AlCu (space group Pm-3m) by PET-OMAD-S (machine-learned potential) => atomic volume 12.9 Å³/atom [experiment: AlCu (C2/m): volume 14.03 Å³/atom (diffraction)]